Simulation summary

Formula; Symmetry; Case; experimental value; Functional; Volume per atom [Å3/atom]
InN5Sc2Y2; P1, #1; P1 order with 53% unlike pairs; -; DFT-PBEsol; 12.7
MoSi6W2; C222, #21; -2.4% biaxial strain in the (100) plane; -; DFT-PBEsol; 12.8
C5Ge5Si6; Cm, #8; -; -; DFT (LDA); 14.1
hexagonal close-packed magnesium; -; -; volume 23.24 Å³/atom (diffraction); DFT-PBEsol; 22.5